DFT results

* CdZn$_{4}$S$_{4}$Se in R3m: DFT-PBE energy of formation -0.7 eV per atom
* InGa$_{4}$P$_{5}$ in Cm, (010) surface plane, film thickness 3.9 Å: DFT (LDA) electron affinity 3.9 eV
* Pb$_{3}$Si$_{2}$C$_{3}$, As$_{\mathrm{Pb}}$ defect (next to 1 C) in a sheet, dopant: As, 16.7%: DFT-PBE height between the outermost atoms 11.93 Å, mean distance from the doped site to its nearest neighbour 2.060 Å, change in area per atom -0.869 %
* B2 AlRh in Pm$\bar{3}$m, Mo$_{\mathrm{Al}}$ defect, dopant: Mo, 25%: DFT-PBE density of states within about 0.4 eV of the Fermi level 0.835 states/eV per atom, spin polarisation near the Fermi level 34.56 %, net spin moment of the cell 1.999 μB, largest spin moment on one atom 1.005 μB
* Al$_{5}$P$_{2}$As$_{3}$ in Cm: PET-OMAD-S (machine-learned potential) energy of formation -0.5 eV per atom
* Mn$_{3}$S$_{2}$Se in Immm, (010) surface plane, film thickness 7.3 Å: revPBE density of states within about 0.2 eV of the Fermi level 0.729 states/eV per atom, spin polarisation near the Fermi level -14.57 %, largest spin moment on one atom 3.925 μB
* beta-gallium oxide in C2/m, (100) surface plane, film thickness 18.2 Å: PBE0@PBE electron affinity 4.4 eV [observed: electron affinity 4 eV (single crystal, (100) face, photoemission spectroscopy)]
* TiIrSi$_{2}$ in P2$_{1}$/m: DFT-PBEsol volume 14 Å³ per atom
* YInN2 in I41/amd, (001) surface, 4.6 Å film: DFT-HSE06 (remark: doubtful: the step to a band edge, which was taken from another method's bands, may not hold here) calculated smallest direct gap 0.572 eV
* SrAs in P$\bar{6}$2m, (10$\bar{1}$0) surface plane, film thickness 14.3 Å: DFT-PBEsol surface energy 0.9 J/m²
* HfTiO4 in P21/c: DFT-PBE volume 12 Å³ per atom
* gamma-Cu$_{5}$Zn$_{8}$, V$_{\mathrm{Zn}}^{0}$ defect (12-fold site), supercell of 26 atoms, under zinc-rich conditions: MACE-MPA-0 (machine-learned potential) defect formation energy 0.6 eV
* TaNb$_{2}$Al$_{9}$ in Immm, H$_{\mathrm{i}}^{0}$ defect, cell size N$_{atoms}$ = 36: DFT-PBEsol (remark: doubtful: the average over energy may be far from the value at the Fermi level itself, and can even change the other way) density of states within about 0.4 eV of the Fermi level 0.185 states/eV per atom
* CdAl$_{2}$ in Immm, (100) surface plane, film thickness 10.1 Å: DFT-PBEsol mean distance to the nearest neighbour 2.752 Å, distance between the film's outermost nuclei 8.785 Å, shortest distance between two atoms 2.723 Å
* HfMoO$_{5}$ in Pmn2$_{1}$, (100) surface plane, film thickness 5.7 Å: DFT-PBEsol calculated smallest direct gap 2.375 eV
* Hf$_{2}$ZrSe$_{2}$S$_{3}$Te, two-dimensional (2D) nanosheet: DFT (LDA) (remark: doubtful: it includes the strain energy of another functional's geometry) energy of mixing from Hf2ZrS5Te and Hf2ZrSe5Te as such sheets -2.112 meV/atom
* B$_{2}$AsSb in R3m, Ge$_{\mathrm{B}}$ defect (next to 3 As and 1 Sb), substituted fraction x = 1/14: DFT (LDA) lattice constant a 3.556 Å, lattice constant c 17.38 Å, mean distance from the doped site to its 4 nearest neighbours 2.454 Å, change in volume per atom 3.698 %
* TiVP$_{2}$Te$_{6}$ in C2: MACE-MPA-0 (machine-learned potential) (remark: doubtful: it includes the strain energy of another functional's geometry) energy of formation -0.2 eV per atom
* Ga$_{6}$P$_{3}$SbAs$_{2}$ in Pm: DFT-PBEsol hole mass (harmonic mean over directions) 0.124 m_e, shear modulus (Hill average) 44.74 GPa, Young's modulus (Hill average) 111.2 GPa, energy of mixing from Ga2PAs and Ga2PSb in the Pm structure 11.72 meV/atom, Poisson's ratio (Hill average) 0.243, Vickers hardness (empirical estimate) 6.756 GPa
* HfReSi in P31m, Hf$_{\mathrm{Re}}^{0}$ defect, cell size N$_{atoms}$ = 27: vdW-DF-cx density of states within about 0.4 eV of the Fermi level 0.370 states/eV per atom
* corundum-type In2O3 in R-3c, (0001) surface, 7.3 Å film: DFT (LDA) electron affinity 5.6 eV [observed: In2O3 (Ia-3): electron affinity 4.5 eV]
* 3C-SiC in F-43m, (110) surface, 12.3 Å film, hydrogen-capped: GLLB-SC calculated smallest direct gap 3.162 eV [observed: bulk SiC (cubic, F-43m): smallest direct gap 6.0 eV (300 K)]
* Mg$_{2}$Ti$_{3}$SnO$_{10}$ in Cm: DFT (LDA) volume 11 Å³ per atom
* Ni4GeSi in Pmn21, (010) surface, 5.0 Å film: DFT-r2SCAN work function 4.8 eV